Calculated properties

Formula; Symmetry; System; Theory; Remark; Result; expt.
TiPdGe; P-62m; -0.5% biaxial strain in the (0001) plane; GGA-PBE; -; volume 15.8 Å³/atom; unstrained TiPdGe (P-62m): volume 15.52 Å³/atom (293 K, diffraction)
wurtzite magnesium telluride; -; +2.4% biaxial strain in the (11-20) plane; GW (G0W0 from PBE); -; calculated band gap 3.26 eV; unstrained MgTe (β, wurtzite, P63mc): band gap 3.49 eV (direct)
Ru5Pt3Ag2; Cmmm; -3% uniaxial strain along [100]; GGA-PBE; -; "longest distance from Pt to its first shell of neighbours 2.852 Å; mean transverse strain 1.150 %"; -
Sr2HfTiO6; I4/m; -; GGA-PBE; without LO-TO splitting; highest zone-center phonon frequency 796 cm-1; -
MgAu2SiS4; Pmn21; -; PET-OMat-S (machine-learned potential); -; bulk modulus 12 GPa; -
Co3Al5; Pm; +2% biaxial strain in the (001) plane; GGA-PBEsol; -; "lattice constant a 4.358 Å; lattice constant b 2.819 Å; lattice constant c 8.680 Å; density 5.011 g/cm³; mean distance to the nearest neighbour 2.423 Å; shortest distance from Al to its first shell of neighbours 2.356 Å"; -
Hg4Te3S; Cmmm; -; r2SCAN+rVV10; doubtful: it includes the strain energy of another functional's geometry; formation energy 0.12 eV/atom; -
GaAlAsSb; R3m; -; PET-OMat-S+D3(BJ) (machine-learned potential); without LO-TO splitting; highest zone-center phonon frequency 330 cm-1; -
Cr2WHfN4; P3m1; -1% biaxial strain in the (0001) plane; GGA-PBEsol; doubtful; "lattice constant a 2.783 Å; lattice constant c 21.96 Å; density 11.78 g/cm³; mean distance to the nearest neighbour 2.073 Å; shortest distance from Cr to its first shell of neighbours 2.003 Å; longest distance from Cr to its first shell of neighbours 2.101 Å"; -
ScGa2AlO6; R3; -1.5% biaxial strain in the (0001) plane; DFT-LDA; doubtful; hole mass (harmonic mean over directions) 1.969 m_e; -
AgNi2Al; F-43m; at 3 GPa; LAK; -; "density of states within about 0.2 eV of the Fermi level 0.585 states/eV per atom; mean Fermi velocity 5.649 10⁵ m/s"; -
Zn3PAs; Cmme; at 16 GPa; GGA-PBEsol; -; volume 16.1 Å³/atom; -
LaBi2RuO6; R3; -; GGA-PBE; -; net magnetic moment 0.10 μB/atom; -
ordered RbBr0.5Cl0.5; P4/mmm; on the lattice of Cs2BrCl; optB88-vdW; -; calculated band gap 3.92 eV; -
Pt7Ni; P2/m; -; MACE-MPA-0 (machine-learned potential); -; formation energy -0.03 eV/atom; -
chalcopyrite zinc germanium phosphide; I-42d; +1% uniaxial strain along [001]; GGA-PBEsol; -; mean transverse strain -0.312 %; -
ordered Ga0.75Al0.25As; Cm; +1.5% uniaxial strain along [001]; GLLB-SC; -; calculated smallest direct gap 1.237 eV; Ga0.75Al0.25As (alloy, F-43m): band gap 1.81 eV (film, 300 K, direct, reflectivity)
ordered Cd0.5Zn0.5O; P-4m2; +1.2% biaxial strain in the (001) plane; PET-MAD-S 1.6 (machine-learned potential); without LO-TO splitting; highest zone-center phonon frequency 493 cm-1; -
MgCdB4C4; P2/m; -; r2SCAN meta-GGA; -; calculated smallest direct gap 1.246 eV; -
GaAlN2; P3m1; +2.4% biaxial strain in the (0001) plane; GGA-PBEsol; -; mean electron effective mass 0.23 m_e; -
ZrSiO4 (zirconium silicate); P2/c; at 1.5 GPa; PBE0@PBE; -; calculated band gap 6.21 eV; ZrSiO4 (I41/amd) at ambient pressure: band gap 7.1 eV (estimate from synchrotron-excited luminescence spectra)
Sr2ZrSnO6; I4/m; +0.8% uniaxial strain along [001]; GGA-PBEsol; -; volume 13.6 Å³/atom; -
alpha-rhombohedral boron; -; -; DFT-LDA; -; mean electron effective mass 1.82 m_e; B (β-rhombohedral, R-3m): electron mass 4.5 m_e
zinc-blende beryllium oxide; -; +1.6% biaxial strain in the (111) plane; GGA-PBE; -; "lowest optical phonon at the zone centre (negative if imaginary) 650.1 cm⁻¹; mean electronic relative permittivity 3.116"; unstrained BeO (wurtzite, P63mc): electronic permittivity 2.95